Q: What does rVV10 give for C3H6CrN2O6 [P2_1/m, No. 11] (remark: doubtful)?
A: The orientationally averaged effective hole mass (harmonic average) is 5.101 m_0.

Q: What does WC give for Fe2Pd [P-3m1, No. 164]?
A: The DOS near E_F (about ±0.2 eV) is 1.146 states/eV per atom, the DOS spin polarization near E_F is -77.98 % and the highest spin moment of any atom is 2.878 μB.

Q: What does MACE-MPA-0 (machine-learned potential) give for Zr3TiSb4 [P-6m2, No. 187] (P-6m2 site ordering, fraction of unlike pairs = 50%)?
A: The transverse elastic wave velocity in the polycrystal is 2.680 km s⁻¹ and the θ_D from elastic constants is 308.6 K.

Task: estimate the PBEsol result for LaFe [Cmcm, No. 63] (remark: doubtful: it relaxed to a cell whose proportions differ from the given one's by over 8%).
Answer: wavenumber of the lowest-lying optical phonon at the Brillouin zone centre (negative if imaginary) 73.82 cm^-1

Q: What does r2SCAN+D3(BJ) give for Bi7SbS12 [Pm, No. 6]?
A: The a-axis length is 11.09 Å, the lattice constant b is 3.968 Å, the c-axis length is 11.34 Å, the ρ is 6.554 g/cm3, the mean nearest-neighbour (NN) spacing is 2.634 Å and the β (conventional cell) is 90.41 °.

Task: estimate the PET-MAD-S 1.6 (machine-learned potential) result for Hf3Sn [Pm-3n].
Answer: modulus of rigidity (Hill average) 41.08 GPa, VRH Young's modulus 108.7 GPa, single-crystal elastic constant C11 192.8 GPa, single-crystal elastic constant C12 57.45 GPa, single-crystal elastic constant C44 29.06 GPa and Poisson's ratio (Voigt–Reuss–Hill average) 0.323

Task: estimate the r2SCAN result for TiCo4Ge3 [I4/mmm, No. 139] ((001) in-plane biaxial strain of -2.4%).
Answer: net magnetic moment μ 0.48 Bohr magnetons per atom

Task: estimate the MS0 result for zircon-type ytterbium arsenate (ε_[001] = +3%, uniaxial) (remark: doubtful).
Answer: orientationally averaged effective hole mass (harmonic average) 2.616 m_0

Q: What does LDA give for MnRhCoSi [F-43m] (-2% biaxial strain in the (001) plane)?
A: The calculated energy gap is 0.00 eV.

Task: estimate the TASK result for Sr2PtAuGa12 [I4/mmm] (+3% biaxial strain in the (100) plane).
Answer: DOS near E_F (about ±0.4 eV) 0.258 states/eV per atom

Q: What does r2SCAN give for Pb4STe3 [R3m, No. 160]?
A: The modulus of rigidity (Hill average) is 19.04 GPa, the VRH Young's modulus is 48.30 GPa, the single-crystal elastic constant C11 is 61.75 GPa, the single-crystal elastic constant C12 is 19.10 GPa and the single-crystal elastic constant C13 is 26.92 GPa.

Task: estimate the PBEsol result for LuInSn2 [P4/nmm, No. 129] ([110], [001] shear strain component = +4.5%).
Answer: DOS near E_F (about ±0.2 eV) 0.452 states/eV per atom, strain energy 3.405 meV per atom and shear stress 0.863 GPa

Task: estimate the SOGGA result for C16H12N8O2 [P-1].
Answer: orientationally averaged effective hole mass (harmonic average) 3.627 m_0

Q: What does SG4 give for YbPd3B2 [P6/mmm, No. 191]?
A: The formation enthalpy is -0.50 eV atom⁻¹.

Task: estimate the r2SCAN result for NaAlSiSe4 [I-4, No. 82] (fixed AgAlSiSe4 cell) (remark: doubtful).
Answer: orientationally averaged effective hole mass (harmonic average) 1.334 m_0

Task: estimate the PBEsol+SOC result for GdAgSe2 [I41md] (at 6 GPa).
Answer: highest spin moment of any atom 6.685 μB and highest atom-resolved orbital moment m_L in absolute value 0.072 μB

Q: What does r2SCAN give for Fe8MnNi [P3m1]?
A: The volume per atom is 12.3 Å³ per atom.

Task: estimate the r2SCAN+D3(BJ) result for C6H2Br2N2O [P2_12_12_1, No. 19] (at 1 gigapascals).
Answer: volume per atom 13.1 Å³ per atom
When C6H2Br2N2O (P212121) at ambient pressure is measured, the volume is 13.87 Å³/atom (200 K, diffraction).

Task: estimate the HSE03 result for boron monoselenide [R-3m, No. 166] (at 1 gigapascals).
Answer: calculated minimum direct band gap 3.740 eV and orientationally averaged effective hole mass (harmonic average) 0.519 m_0

Task: estimate the SevenNet-0 (machine-learned potential) result for MnP-type palladium monogermanide [Pnma, No. 62] (-3.6% equibiaxial strain in (001), other strain components zero).
Answer: strain energy 33.25 meV per atom and mean in-plane normal stress in the tension-positive convention -9.996 GPa

Task: estimate the r2SCAN result for Ag2Zn5Al [I4/mmm, No. 139] (initialized in the I4/mmm phase).
Answer: volume per atom 15.1 Å³ per atom

Task: estimate the PET-OMAD-S (machine-learned potential) result for calcium carbide [I4/mmm, No. 139] (at 8 gigapascals).
Answer: volume per atom 13.8 Å³ per atom
As measured, CaC2 (P-1) at ambient pressure has a volume of 16.32 Å³/atom (diffraction).

Q: What does HSE06 give for MgGa3 [Pm-3m]?
A: The DOS near E_F (about ±0.2 eV) is 0.308 states/eV per atom.

Task: estimate the PET-MAD-S 1.6 (machine-learned potential) result for tetragonal calcium titanate ([100], [001] shear strain component = +0.75%).
Answer: strain energy -3.965 meV per atom and shear stress 0.345 GPa